Calculated properties

Calculations on Ga3PAs2 in Imm2, #44 with r2SCAN yield a lowest optical phonon at the zone centre (negative if imaginary) of 83.84 cm⁻¹. With PET-MAD-S 1.6 (machine-learned potential), we obtain for RuWC2 in P3m1, #156 a lowest optical phonon at the zone centre (negative if imaginary) of 73.31 cm⁻¹. Calculations on Ta4CN in P312, #149 with PET-OMat-S (machine-learned potential) yield a lowest optical phonon at the zone centre (negative if imaginary) of 79.25 cm⁻¹. Calculations on CrTaO4 in Cmmm with PBE (remark: doubtful) yield a lowest optical phonon at the zone centre (negative if imaginary) of 61.93 cm⁻¹. With MACE-MPA-0 (machine-learned potential), we obtain for TiAlCu2 in P4mm, #99 a lowest optical phonon at the zone centre (negative if imaginary) of 153.6 cm⁻¹. Calculations on KNbO3 in C2/m, #12 with PBEsol yield a lowest optical phonon at the zone centre (negative if imaginary) of 27.38 cm⁻¹. With LDA, we obtain for galena (PbS) in Fm-3m, #225 (ε_[001] = -0.75%, uniaxial) a lowest optical phonon at the zone centre (negative if imaginary) of 78.55 cm⁻¹. Calculations on beta-Ga2O3 in C2/m with PBEsol yield a lowest optical phonon at the zone centre (negative if imaginary) of 105.6 cm⁻¹, a mean electronic relative permittivity of 4.122 and a long-wavelength refractive index (mean over directions) of 2.030. In experiments on it, the electronic permittivity is 3.6 (β) and the refractive index is 1.88 (single crystal, at 980 nm, higher of two values). With PET-OMat-S (machine-learned potential), we obtain for LaZrTaO6 in P312, #149 a lowest optical phonon at the zone centre (negative if imaginary) of 72.41 cm⁻¹. Calculations on PbSi5C5Sn in Cm, #8 with PET-OMat-S (machine-learned potential) yield a lowest optical phonon at the zone centre (negative if imaginary) of -42.60 cm⁻¹. With LDA, we obtain for auricupride (Cu3Au) a lowest optical phonon at the zone centre (negative if imaginary) of 131.2 cm⁻¹. With PBE, we obtain for a freestanding sheet of GeSe (uniaxial Δa/a0 = +1.5%, with a the shortest lattice vector) a lowest optical phonon at the zone centre (negative if imaginary) of 71.40 cm⁻¹. With LDA, we obtain for a sheet of MoS2 (+1.6% uniaxial strain in its plane, at right angles to a shortest lattice vector) a lowest optical phonon at the zone centre (negative if imaginary) of 287.0 cm⁻¹. With PET-MAD-S 1.6 (machine-learned potential), we obtain for NaSrP in P-62m, #189 (biaxially strained by +1% in the (0001) plane) a lowest optical phonon at the zone centre (negative if imaginary) of 88.06 cm⁻¹. With PBEsol, we obtain for Ge3N4 in P31c, #159 (-2.4% biaxial strain in (0001), no Poisson relaxation) a lowest optical phonon at the zone centre (negative if imaginary) of 105.8 cm⁻¹, a mean electronic relative permittivity of 5.040, a long-wavelength refractive index (mean over directions) of 2.245 and a birefringence (extraordinary less ordinary index) of 0.023. When unstrained Ge3N4 (Fd-3m) is measured, the refractive index is 2.4 (Brillouin scattering combined with laser ultrasonics). With PBE, we obtain for CuBSe2 in P3m1, #156 a lowest optical phonon at the zone centre (negative if imaginary) of 64.25 cm⁻¹.